Simulation summary

Formula, Space group, System, Method, Remark, Result, experimental value
ordered In0.5Ga0.5N, "P3m1, trigonal", at 9 GPa, GFN1-xTB (tight binding), without LO-TO splitting, highest-frequency Γ mode without LO–TO splitting 530 cm⁻¹, -
NbSiO4, "Cmmm, orthorhombic", -, MACE-MPA-0 (machine-learned potential), without LO-TO splitting, highest-frequency Γ mode without LO–TO splitting 824 cm⁻¹, -
K2SeOF4, Cmcm, -, SCAN, doubtful: it includes the strain energy of another functional's geometry, formation energy per atom -2.3 eV atom⁻¹, -
rock-salt PbS, -, -, PBE, doubtful; without LO-TO splitting, highest-frequency Γ mode without LO–TO splitting 49 cm⁻¹, "highest zone-centre phonon 65.04 cm⁻¹ (300 K, zone-centre TO phonon)"
VWO5, I4mm, -, PBEsol, -, formation energy per atom -2.1 eV atom⁻¹, -
O3-CoNaO2, "R-3m, rhombohedral", at 5 GPa, revPBE, -, CBM effective mass 1.17 m_0, -
alpha-Sn, -, -, GFN1-xTB (tight binding), -, Vickers hardness predicted by an empirical model 2.632 GPa; longitudinal wave speed cL in a polycrystal 3.784 km s⁻¹; aggregate shear-wave velocity VS 1.745 km s⁻¹; Debye temperature ΘD from the average sound velocity 179.9 K, "Debye temperature 210 K (gray, calorimetric, low-temperature limit); Sn (I41/amd): longitudinal speed of sound 3.32 km/s (293 K, isotropic solid), transverse speed of sound 1609 m/s; Sn (bct, I41/amd): Vickers hardness 5 kgf/mm² (annealed)"
Ag2Ba2CS, "P-6m2, hexagonal", -, PBEsol, -, formation energy per atom -0.1 eV atom⁻¹, -
TaHfC2, "P4/mmm, tetragonal", at 10 GPa, PBE, -, "near-Fermi-level density of states (DOS, window half-width ≈ 0.2 eV) 0.265 states/eV per atom", -
Y3CeO4, Amm2, at 15 GPa, HSE06, -, magnetization M 0.1 μB per atom, -
CoFe2Mn, "C2/m, monoclinic", -3.6% axial strain in the [100] direction, SevenNet-0 (machine-learned potential), doubtful: it relaxed to a cell whose proportions differ from the given one's by over 8%, atomic volume 11 A^3/atom, -
TiSiC2, P3m1, -1% biaxial strain in the (0001) plane, PBEsol, -, mh* (harmonic average over directions) 0.702 m_0; E_strained − E_unstrained 2.940 meV per atom; half-trace of the in-plane stress tensor (compression negative) -4.062 GPa, -